With r2SCAN meta-GGA, we obtain for tetragonal ZrSn3O8 (space group P-421m) a K0 of 207 GPa.

Calculations on LiSr2(SO4)2(OH) (space group P1) with DFT (PBEsol) yield a K0 of 43 GPa.

Calculations on monoclinic HfB4O8 (space group C2/c) with r2SCAN meta-GGA yield a K0 of 176 GPa.

Calculations on monoclinic indium(II) telluride (space group C2/m) with r2SCAN+rVV10 yield a K0 of 21 GPa. Measurements on InTe (I4/mcm) find a bulk modulus of 28.7 GPa (high-pressure diffraction).

Calculations on orthorhombic Pt3CuAg5 (space group Cmcm) with r2SCAN+rVV10 yield a K0 of 164 GPa.

With r2SCAN meta-GGA, we obtain for orthorhombic Ni11Ir24Sb (space group Pmmm) a K0 of 312 GPa.

Calculations on monoclinic Hf2Zr2TiC3N2 (space group Cm) with r2SCAN meta-GGA yield a K0 of 251 GPa.

Calculations on monoclinic HfTa2O7 (space group C2/c) with r2SCAN meta-GGA yield a K0 of 151 GPa.

Calculations on tetragonal SrMg2Rh2 (space group I4/mmm) with r2SCAN meta-GGA yield a K0 of 70 GPa.

With r2SCAN+rVV10, we obtain for monoclinic ZnInAlSnN4 (space group P21) a K0 of 165 GPa.

Calculations on hexagonal Lu3Ti2Pt3 (space group P63/mcm) with r2SCAN meta-GGA yield a K0 of 114 GPa.

Calculations on Mg5CdSn6As12 (space group I-4) with r2SCAN meta-GGA yield a K0 of 54 GPa.